Calculated properties

[HISS] ordered In0.75Al0.25N (space group #215): calculated band gap = 2.23 eV
[DFT-LDA] MgLa2Y (space group #99), under biaxial strain of +0.8% in the (001) plane: density of states within about 0.2 eV of the Fermi energy = 1.209 states/eV per atom, avg. Fermi velocity vF = 2.920 10⁵ m/s, strain energy per atom = 0.229 meV/atom, average of the two in-plane principal stresses (tension taken as positive) = 0.247 GPa
[MS-PBEl] PtNiSi (space group #216): calculated band gap = 0.00 eV; vs expt.: PtNiSi (P-62m): band gap 0 eV (metallic, no gap)
[r²SCAN] CdY2Ag (space group P4/mmm), +1.2% biaxial strain in the (001) plane: cell length a = 3.708 angstrom, cell parameter along the c axis = 7.335 angstrom, ρ = 6.554 g/cm3, mean nearest-neighbour distance = 3.178 angstrom, distance from silver to the closest atom in its first coordination shell = 3.157 angstrom, longest Ag bond length in the first coordination shell = 3.157 angstrom
[PET-OMat-S (machine-learned potential)] VMoSi4C6 (space group P3m1): VRH shear modulus G = 103.8 GPa, E_VRH = 265.9 GPa, single-crystal elastic constant C11 = 367.2 GPa, single-crystal elastic constant C12 = 121.7 GPa, single-crystal elastic constant C13 = 103.5 GPa, single-crystal elastic constant C33 = 422.3 GPa
[WC] MgHgZn2Se4 (space group #115): lowest zone-center optical phonon frequency (negative if imaginary) = 26.25 cm^-1
[GGA-PBEsol] Lu3Si2N3O4 (space group #119): VRH shear modulus G = 124.5 GPa, E_VRH = 317.2 GPa, single-crystal elastic constant C11 = 374.0 GPa, single-crystal elastic constant C12 = 175.5 GPa, single-crystal elastic constant C13 = 181.0 GPa
[BEEF-vdW] ZrPd3Si2 (space group #191): density of states within about 0.2 eV of the Fermi energy = 1.069 states/eV per atom
[DFT-LDA] ordered In0.75Al0.25Sb (space group #160) (remark: doubtful: it includes the strain energy of another functional's geometry): E_f = -0.08 eV per atom
[PET-OMat-S (machine-learned potential)] CsRbBi2S4 (space group C2), +1.2% shear strain between [100] and [010] (remark: without LO-TO splitting): highest Γ-point phonon frequency = 298 cm^-1
[DFT-LDA] FeAlGe (space group #129): compression modulus = 149 GPa
[LAK] CdAl4As4Te (space group R3m): calculated direct gap Eg,dir = 1.562 eV
[TPSSh] Y2Se3 (space group R-3m): calculated band gap = 2.48 eV
[r2SCAN+D3(BJ)] Hf2SnS2Se4 (space group P3m1): ρ = 6.438 g/cm3, mean nearest-neighbour distance = 2.625 angstrom, cell length a = 3.728 angstrom, cell parameter along the c axis = 18.34 angstrom, avg. NN distance at the Sn site (6 neighbors) = 2.637 angstrom
[r²SCAN] CaPdAg4 (space group #216): λe-ph = 0.369, electronic MFP λe (T = 300 K) = 10.53 nm
[GGA-PBEsol] Ta3NbAs4O4 (space group #1): average volume per atom = 15.3 Å³/atom
[WC] HfCuIn (space group #186): density of states within about 0.2 eV of the Fermi energy = 0.260 states/eV per atom
[PET-OMat-S (machine-learned potential)] ordered ScW0.5Mo0.5 (space group #99): single-crystal elastic constant C44 = 47.15 GPa, ν (Hill average) = 0.264, longitudinal wave velocity of the polycrystalline aggregate = 4.622 km/s, transverse sound velocity vt of the polycrystalline aggregate = 2.616 km/s, ΘD (elastic) = 320.6 K
[HISS+SOC] B1 HfN, -1.2% uniaxial strain parallel to [111]: density of states within about 0.2 eV of the Fermi energy = 0.244 states/eV per atom, avg. Fermi velocity vF = 12.89 10⁵ m/s, strain energy per atom = 1.860 meV/atom, axial stress under uniaxial loading (tensile positive) = -4.454 GPa
[HSE] BaIrGe (space group P4/nmm): lowest zone-center optical phonon frequency (negative if imaginary) = 65.18 cm^-1
[GGA-PBEsol] CaBiTe3 (space group #12) (remark: doubtful): average high-frequency dielectric constant = 14.67, n_avg (long-wavelength limit, mean over directions) = 3.830
[GGA-PBEsol] Ni3In2Se2 (space group R-3m), at 16 GPa (remark: without LO-TO splitting): highest Γ-point phonon frequency = 388 cm^-1
[DD-r2SCANH] InSiS3 (space group #162), under biaxial strain of +0.5% in the (0001) plane: calculated direct gap Eg,dir = 3.335 eV
[HSE06+BSE] NaHClBr (space group #8), under biaxial strain of -0.75% in the (100) plane: lowest direct exciton binding energy = 0.986 eV, E_opt (first bright exciton) = 4.758 eV, index of refraction at 589 nm (excitons included) = 1.844